Calculated properties

Crystal	Space group	Functional	Remark	Result	observed
β-Br4Si	-	HSE06	-	theoretical direct band gap 5.46 eV	-
Ca2Mn3O8	R-3m	r2SCAN	-	theoretical direct band gap 2.10 eV	-
AlTe2Tl	Immm	r2SCAN+rVV10	-	theoretical direct band gap 1.18 eV	-
Cd4F6O	P-43m	r2SCAN	-	theoretical direct band gap 1.10 eV	-
B2BaO5Sr	P-1	HSE06	-	theoretical direct band gap 5.93 eV	-
BrITl2	P4/mmm	HSE06	-	theoretical direct band gap 2.47 eV	-
Bi2CdO6	P-31m	HSE06	-	theoretical direct band gap 1.61 eV	-
Cs2SnSb2	Ibam	HSE06	-	theoretical direct band gap 1.40 eV	-
K2Pt3S4	R-3m	HSE06	-	theoretical direct band gap 2.69 eV; mass per unit volume 5.63 g/cm3; energy relative to the most stable decomposition products 11 meV/atom	-
Cs13Fe4O17	P1	r2SCAN+U	-	theoretical direct band gap 0.35 eV	-
ClNa	-	HSE06	-	theoretical direct band gap 6.65 eV	band gap 8.9 eV
downeyite (O2Se)	-	HSE06	-	theoretical direct band gap 5.34 eV	-
BrLiNe	P63mc	HSE06	-	theoretical direct band gap 6.01 eV	-
BF4Li	R-3	HSE06	-	theoretical direct band gap 11.25 eV	-
AuI4Rb	P21/c	HSE06	-	theoretical direct band gap 1.68 eV	-
AlN4SbZn2	I-4	r2SCANh	-	theoretical direct band gap 2.29 eV; mass per unit volume 5.76 g/cm3; energy relative to the most stable decomposition products 30 meV/atom	-
CoMnO6Ti2	P1	r2SCAN+U	-	theoretical direct band gap 1.84 eV	-
BeF4Mn	Cmcm	r2SCAN+U	-	theoretical direct band gap 4.79 eV	-
AgGaO2	I-42d	HSE06	-	theoretical direct band gap 1.76 eV; mass per unit volume 6.35 g/cm3; energy relative to the most stable decomposition products 44 meV/atom	AgGaO2 (Pna21): band gap 2.19 eV (powder)
Na2Cu2ZrS4	C2/m	HSE06	-	theoretical direct band gap 0.73 eV	-
K3Ac2Ta3O12	R3	HSE06	-	theoretical direct band gap 4.99 eV; mass per unit volume 7.26 g/cm3; energy relative to the most stable decomposition products 77 meV/atom	-
BrCl4Sb	P1	r2SCAN+D4	-	theoretical direct band gap 2.58 eV	-
GeO6Si2	C2	HSE06	-	theoretical direct band gap 6.93 eV	-
AsKMn4Se3	C2/m	r2SCAN+rVV10	-	theoretical direct band gap 1.66 eV	-
BaTa2O6	Amm2	HSE06	-	theoretical direct band gap 4.49 eV	BaTa2O6 (tetragonal, P4/mbm): band gap 3.8 eV
BaF6Pb2	P-62c	HSEsol	-	theoretical direct band gap 5.64 eV; theoretical E_gap with SO coupling 4.91 eV; mass per unit volume 7.79 g/cm3; energy relative to the most stable decomposition products 36 meV/atom	-
AlS3Tb	R3m	HSE06	4f levels left out	theoretical direct band gap 2.83 eV	-
KOH·H2O	Cm	r2SCAN+rVV10	-	theoretical direct band gap 5.34 eV	-
AgAlAsCl7	P63mc	HSE06	-	theoretical direct band gap 3.99 eV	-
Ca2CuP3Zn2	P63/mmc	HSE06	-	theoretical direct band gap 1.30 eV	-
As2PoTe2	C2/m	HSE06	-	theoretical direct band gap 0.70 eV	-
CrI6V2	C2/m	HSE06	-	theoretical direct band gap 2.06 eV	-